Calculated properties

1. Mn2FeNbO6 (space group R3): DFT (r2SCAN) total magnetic moment per atom 0.50 μ_B/atom
2. HfZrNi2Sn2 (space group R3m): DFT-PBE m_h* (harmonic average over directions) 0.597 m_0
3. MgIr2Ge (space group Fm-3m): PET-OMat-S (machine-learned potential) (remark: without LO-TO splitting) highest Γ-point phonon frequency 333 cm⁻¹
4. ordered HgSe0.4Te0.6 (space group Cm): Stillinger-Weber (force field) bulk modulus 46 GPa
5. ordered InP0.75Sb0.25 (space group Amm2), uniaxially strained by +1.2% along [010]: GFN1-xTB (tight binding) strain energy E_s 0.668 meV atom⁻¹, stress along the uniaxial loading direction (positive for tension) 0.662 GPa
6. MgCd3Se2Te2 (space group P3m1): PBE+D3 m_h* (harmonic average over directions) 0.221 m_0
7. Pb2CoSe2Te (space group P3m1): DFT-PBEsol average DOS within approximately ±0.2 eV of the Fermi level 0.398 states/eV per atom
8. Sr2HfRuO6 (space group I4/m): r2SCAN+rVV10 computed energy gap 0.00 eV
9. YSc2InN4 (space group P2/m): DFT (r2SCAN) bulk modulus 191 GPa
10. V7Ru6P8 (space group P6/m): DFT-PBE cell volume per atom 13.4 Å^3/atom
11. HfZrTiSe6 (space group P3m1): MACE-MPA-0 (machine-learned potential) bulk modulus 85 GPa
12. HfZrO4 (space group P21212): RPBE energy per atom referenced to the P4/nbm structure -47.92 meV atom⁻¹
13. Cd2SnGeO6 (space group R3): DFT (LDA) ΔE_f -1.78 eV atom⁻¹
14. β-SnTe: DFT (LDA) G_VRH 32.89 GPa, Hill Young's modulus E_H 81.26 GPa, C11 148.4 GPa, C12 2.50 GPa, C44 18.02 GPa, Poisson's ratio ν_H in the Hill approximation 0.235 [experimental value: shear modulus 20.8 GPa (isotropic average of measured elastic constants), Young's modulus 51.2 GPa (ultrasonic pulse echo), C11 109.3 GPa (cubic, 293 K), C12 2.1 GPa (298 K), C44 11.72 GPa (298 K), Poisson's ratio 0.267 (isotropic average of measured elastic constants)]
15. Cd2AgSn2 (space group I41/amd): DFT-PBE cell volume per atom 25.7 Å^3/atom
16. PdFe2Pt4Ni5 (space group Pmm2): DFT (r2SCAN) average DOS within approximately ±0.4 eV of the Fermi level 0.709 states/eV per atom, degree of spin polarisation around E_F -56.44 %, highest spin magnetic moment among all atomic sites 3.297 Bohr magnetons
17. Mg2GeSiO6 (space group R3), R3 order with 12% unlike pairs: MACE-MPA-0 (machine-learned potential) energy relative to the R3 ordering with 25% unlike pairs 128.3 meV atom⁻¹
18. LiAgIn2S4 (space group I-4): PET-OMat-S (machine-learned potential) G_VRH 16.98 GPa, Hill Young's modulus E_H 44.98 GPa, C11 55.77 GPa, C12 35.29 GPa, C13 36.43 GPa, C33 57.13 GPa
19. Re2S3Se (space group P3m1): DFT (r2SCAN) average DOS within approximately ±0.2 eV of the Fermi level 0.751 states/eV per atom
20. ordered Ge0.125Si0.875 (space group Cm), under 1.5 GPa pressure: GFN1-xTB (tight binding) lowest q = 0 optical phonon frequency ν_opt (minus sign if imaginary) 78.91 cm⁻¹
21. wurtzite SiC: GFN1-xTB (tight binding) bulk modulus 203 GPa [experimental value: SiC (β (cubic), F-43m): bulk modulus 210 GPa]
22. Mn3NiCu2Al6 (space group P2/m), under 6 GPa pressure: DFT-PBE average DOS within approximately ±0.4 eV of the Fermi level 0.457 states/eV per atom, degree of spin polarisation around E_F -22.25 %, highest spin magnetic moment among all atomic sites 2.032 Bohr magnetons
23. TaMoS2Se2 (space group P3m1), -4.5% biaxial strain in the (0001) plane: DFT (LDA) average DOS within approximately ±0.2 eV of the Fermi level 0.513 states/eV per atom
24. Al3PAsSb (space group Cm), biaxially strained by +3% in the (001) plane: DFT-PBEsol strain energy E_s 15.31 meV atom⁻¹, half-trace of the in-plane stress tensor (compression negative) 3.347 GPa